{"formula": "cubic Ba2LuVO6", "sg": "Fm-3m", "xc": "GGA-PBEsol", "cell volume per atom [Å3/atom]": 13.5}
{"formula": "tetragonal Na3H2F", "sg": "I4/mmm", "xc": "SevenNet-0 (machine-learned potential)", "cell volume per atom [Å3/atom]": 13.3}
{"formula": "rock-salt GaTe", "xc": "AM05", "cell volume per atom [Å3/atom]": 24.3, "measured": "GaTe (C2/m): volume 29.94 Å³/atom (diffraction)"}
{"formula": "orthorhombic Cd3HgSSeTe2", "sg": "Amm2", "xc": "HSE06", "cell volume per atom [Å3/atom]": 31.2}
{"formula": "monoclinic Ti4PAsBiSb", "sg": "P2/m", "case": "ε_biax = -1.5% in the (001) plane", "xc": "r²SCAN", "cell volume per atom [Å3/atom]": 18.9}
{"formula": "tetragonal FeCoNi2", "sg": "P4/mmm", "case": "ε_biax = -2% in the (001) plane", "xc": "GGA-PBEsol", "cell volume per atom [Å3/atom]": 10.4}
{"formula": "hexagonal BaCaOTe", "sg": "P63mc", "xc": "LC-ωPBE", "cell volume per atom [Å3/atom]": 30.8}
{"formula": "orthorhombic Cd3ZnTe4", "sg": "Amm2", "case": "uniaxial strain ∥ [100]: +3%", "xc": "vdW-DF-C09", "cell volume per atom [Å3/atom]": 32.6}
{"formula": "CsK3Cl4", "sg": "Cmmm", "xc": "HISS+SOC", "cell volume per atom [Å3/atom]": 34.3}
{"formula": "cubic Pt", "sg": "Fm-3m", "case": "ε_biax = +1% in the (110) plane", "xc": "EAM (force field)", "cell volume per atom [Å3/atom]": 15.2, "measured": "unstrained Pt (Fm-3m): volume 15.08 Å³/atom (diffraction)"}
{"formula": "orthorhombic TiV2Ga3", "sg": "Cmmm", "xc": "MS-PBEl", "cell volume per atom [Å3/atom]": 14.4}
{"formula": "orthorhombic VRuAgAu", "sg": "Pmmm", "xc": "OFR2", "remark": "doubtful", "cell volume per atom [Å3/atom]": 15.0}
{"formula": "orthorhombic Cd5MgS4Se2", "sg": "Pmm2", "xc": "GGA-PBEsol", "cell volume per atom [Å3/atom]": 25.4}
{"formula": "rhombohedral Cd3Zn2Te5", "sg": "R3m", "case": "uniaxial strain ∥ [11-20]: +1.5%", "xc": "HSE06", "cell volume per atom [Å3/atom]": 33.0}
{"formula": "orthorhombic SiGe", "sg": "Imm2", "case": "ε_biax = -0.8% in the (001) plane", "xc": "HSE06", "cell volume per atom [Å3/atom]": 22.3}
{"formula": "RbKHgTe", "sg": "I-4m2", "xc": "PBEsol+D3(BJ)", "cell volume per atom [Å3/atom]": 32.5}
{"formula": "monoclinic SiC", "sg": "C2/m", "case": "uniaxial strain ∥ [100]: -3.6%", "xc": "PET-OMat-S (machine-learned potential)", "cell volume per atom [Å3/atom]": 10.7, "measured": "unstrained SiC (R3m): volume 10.33 Å³/atom (diffraction)"}
{"formula": "monoclinic SiGe3S4", "sg": "Cm", "xc": "rVV10", "cell volume per atom [Å3/atom]": 24.1}
{"formula": "tetragonal ZrS", "sg": "I41md", "xc": "CHGNet 0.3.0 (machine-learned potential)", "cell volume per atom [Å3/atom]": 18.2, "measured": "ZrS (P4/nmm): volume 19.88 Å³/atom (diffraction)"}
{"formula": "monoclinic LaBrClI", "sg": "Pm", "xc": "r²SCAN+SOC", "cell volume per atom [Å3/atom]": 32.4}
{"formula": "W6RuCo", "sg": "Pm-3", "xc": "GGA-PBEsol", "cell volume per atom [Å3/atom]": 14.8}
{"formula": "tetragonal CaRh2GaSi", "sg": "I4mm", "case": "at p = 5 GPa", "xc": "GGA-PBEsol", "cell volume per atom [Å3/atom]": 16.4}
{"formula": "cubic YPtSb", "sg": "F-43m", "xc": "GGA-PBEsol", "cell volume per atom [Å3/atom]": 23.2, "measured": "volume 23.05 Å³/atom (diffraction)"}
{"formula": "tetragonal TaAl", "sg": "P4/nmm", "xc": "OFR2", "cell volume per atom [Å3/atom]": 17.0}